Calculated properties

HSE06 run on strontium zinc nitride (SrZn2N2) (space group Pnma) finished: calculated band-gap energy = 1.67 eV; vs measured: SrZn2N2 (P-3m1): band gap 1.6 eV (powder)
r²SCAN run on sodium niobium telluride (NaNbTe2) (space group P6_3/mmc) finished: bulk elastic modulus = 50 GPa
HSE06 run on mercury indium selenide (HgIn4Se3) (space group Pmn2_1) finished: calculated smallest valence-to-conduction band separation at the same k-point = 0.26 eV, bandgap calculated with spin–orbit coupling (SOC) = 0.16 eV
r²SCAN run on yttrium ruthenium germanide (Y2Ru3Ge5) (space group P4/mnc) finished: total magnetic moment per atom = 0.00 μ_B/atom